{"compound": "tetragonal Pt4Pd3Si", "space_group": "No. 139", "method": "r2SCAN", "volume [Å3/atom]": 14.7}
{"compound": "monoclinic Ba2Zn3CdO6", "space_group": "No. 5", "method": "PBEsol", "volume [Å3/atom]": 13.8}
{"compound": "tetragonal Ru3CuAl2", "space_group": "No. 123", "method": "r2SCAN", "formation energy [eV per atom]": -0.30}
{"compound": "orthorhombic Zr2PtPd", "space_group": "No. 65", "method": "PBEsol", "volume [Å3/atom]": 18.0}
{"compound": "tetragonal Hf2FeCoAl8", "space_group": "No. 139", "method": "PBEsol", "remark": "without LO-TO splitting", "highest phonon wavenumber at q = 0 (without LO–TO splitting) [cm⁻¹]": 424}
{"compound": "rhombohedral magnesium oxide", "space_group": "No. 160", "method": "MACE-MPA-0 (machine-learned potential)", "remark": "without LO-TO splitting", "highest phonon wavenumber at q = 0 (without LO–TO splitting) [cm⁻¹]": 606, "experimental value": "MgO (rocksalt, Fm-3m): highest zone-centre phonon = 396 cm⁻¹ (single crystal, 300 K, infrared spectroscopic ellipsometry)"}
{"compound": "cubic Cs2LiInCl6", "space_group": "No. 225", "system": "under an applied pressure of 1 GPa", "method": "r2SCAN", "remark": "without LO-TO splitting", "highest phonon wavenumber at q = 0 (without LO–TO splitting) [cm⁻¹]": 292, "experimental value": "Cs2LiInCl6 (R-3m) at ambient pressure: highest zone-centre phonon = 321 cm⁻¹ (powder, Raman)"}
{"compound": "Pb3CdSe4", "space_group": "C2/m", "method": "TASK", "remark": "doubtful", "electron effective mass [m0]": 0.21}
{"compound": "rhombohedral Sr3Be3SbAs2H3", "space_group": "No. 146", "method": "HSE06", "electron effective mass [m0]": 0.49}
{"compound": "Fr2ZnCdI6", "space_group": "P-3m1", "method": "PET-MAD-S 1.6 (machine-learned potential)", "volume [Å3/atom]": 41.6}
{"compound": "CdAgPO4", "space_group": "I-4", "method": "PBEsol", "electron effective mass [m0]": 0.40}
{"compound": "trigonal YIn6GaN8", "space_group": "No. 156", "method": "HSE06", "calculated band gap E_g [eV]": 1.12}
{"compound": "orthorhombic Sr2Bi2O7", "space_group": "No. 74", "system": "uniaxial strain ∥ [001]: -1.6%", "method": "r2SCAN", "strain-induced change in total energy [meV/atom]": 2.022, "applied uniaxial stress (σ > 0 for tension) [GPa]": -2.684}
{"compound": "orthorhombic ZrSi2C3", "space_group": "No. 44", "method": "HSE06", "calculated smallest valence-to-conduction band gap at the same k-point [eV]": 1.115, "directionally averaged hole effective mass (harmonic mean) [m0]": 0.839}
{"compound": "tetragonal zinc gallium selenide", "space_group": "No. 111", "method": "PET-OMAD-S (machine-learned potential)", "volume [Å3/atom]": 23.4}
{"compound": "trigonal GaAl2P3", "space_group": "No. 156", "method": "PBEsol on HSE06 bands + spin-orbit coupling", "directionally averaged electron mobility at 300 K [cm2/V·s]": 434.5, "300 K electron mobility parallel to the basal plane [cm2/V·s]": 430.3, "electron mobility parallel to c at 300 K [cm2/V·s]": 443.0, "electron mobility parallel to the applied stress at 300 K [cm2/V·s]": 443.0, "μ_n (⊥ stress, avg., 300 K) [cm2/V·s]": 430.3, "p-type carrier mobility at 300 K (orientational average) [cm2/V·s]": 132.4}
{"compound": "monoclinic CaSe3", "space_group": "No. 7", "method": "r2SCAN", "electron effective mass [m0]": 0.28}
{"compound": "rhombohedral Ga3AlPAs3", "space_group": "No. 160", "method": "HSE06", "calculated smallest valence-to-conduction band gap at the same k-point [eV]": 1.835}
{"compound": "monoclinic ordered Ta5Mo0.5W0.5", "space_group": "No. 12", "method": "r²SCAN+D3(BJ)-ATM+SOC", "DOS near E_F (about ±0.4 eV) [states/eV per atom]": 1.099}
{"compound": "HgCdC4N4S4", "space_group": "I-4", "system": "-1.5% uniaxial strain along [100]", "method": "LDA", "strain-induced change in total energy [meV/atom]": 0.294, "applied uniaxial stress (σ > 0 for tension) [GPa]": -0.365}
{"compound": "trigonal ZrPt2O6", "space_group": "No. 162", "method": "TASK", "calculated band gap E_g [eV]": 2.06}
{"compound": "tetragonal RbVSe2", "space_group": "No. 119", "method": "r2SCAN", "longitudinal sound speed in the polycrystalline material [km s⁻¹]": 3.562, "polycrystalline transverse sound velocity [km s⁻¹]": 1.925, "Debye temperature derived from elastic moduli [K]": 209.2}
{"compound": "tetragonal LuScTi4Co6", "space_group": "No. 139", "method": "MACE-MPA-0 (machine-learned potential)", "formation energy [eV per atom]": -0.37}
{"compound": "monoclinic Sr2La2Ag2Se3S3", "space_group": "No. 8", "method": "r2SCAN", "formation energy [eV per atom]": -1.83}
{"compound": "orthorhombic Sr2Y3ScO8", "space_group": "No. 31", "method": "AM05", "remark": "doubtful: it includes the strain energy of another functional's geometry", "energy of mixing ΔE_mix (reference states: SrY2O4 and SrSc2O4, both in space group Pnma) [meV/atom]": 8.056}
{"compound": "Pb2CdI6", "space_group": "P-31m", "method": "PET-OMAD-S+D3(BJ) (machine-learned potential)", "remark": "without LO-TO splitting", "highest phonon wavenumber at q = 0 (without LO–TO splitting) [cm⁻¹]": 123}
{"compound": "orthorhombic FrPtO2", "space_group": "No. 63", "method": "BEEF-vdW", "remark": "doubtful: it includes the strain energy of another functional's geometry", "formation energy [eV per atom]": -0.95}
{"compound": "hexagonal ZrPtGa", "space_group": "No. 194", "method": "PET-OMat-S (machine-learned potential)", "remark": "without LO-TO splitting", "highest phonon wavenumber at q = 0 (without LO–TO splitting) [cm⁻¹]": 243}
{"compound": "rhombohedral YCuSe2", "space_group": "No. 166", "method": "TASK", "calculated smallest valence-to-conduction band gap at the same k-point [eV]": 3.011}
{"compound": "orthorhombic Mn5Cu", "space_group": "No. 65", "method": "SevenNet-0 (machine-learned potential)", "remark": "doubtful: it relaxed to a cell whose proportions differ from the given one's by over 8%", "formation energy [eV per atom]": 0.22}
{"compound": "orthorhombic Ta4W3Al", "space_group": "No. 47", "method": "EAM (force field)", "remark": "without LO-TO splitting", "highest phonon wavenumber at q = 0 (without LO–TO splitting) [cm⁻¹]": 282}
{"compound": "monoclinic CuAgHgSnSe2Te2", "space_group": "No. 5", "system": "+1.6% (010) biaxial strain, out-of-plane dimension fixed", "method": "r2SCAN", "DOS near E_F (about ±0.2 eV) [states/eV per atom]": 0.087, "strain-induced change in total energy [meV/atom]": 4.670, "average of the two in-plane principal stresses (tension taken as positive) [GPa]": 1.539}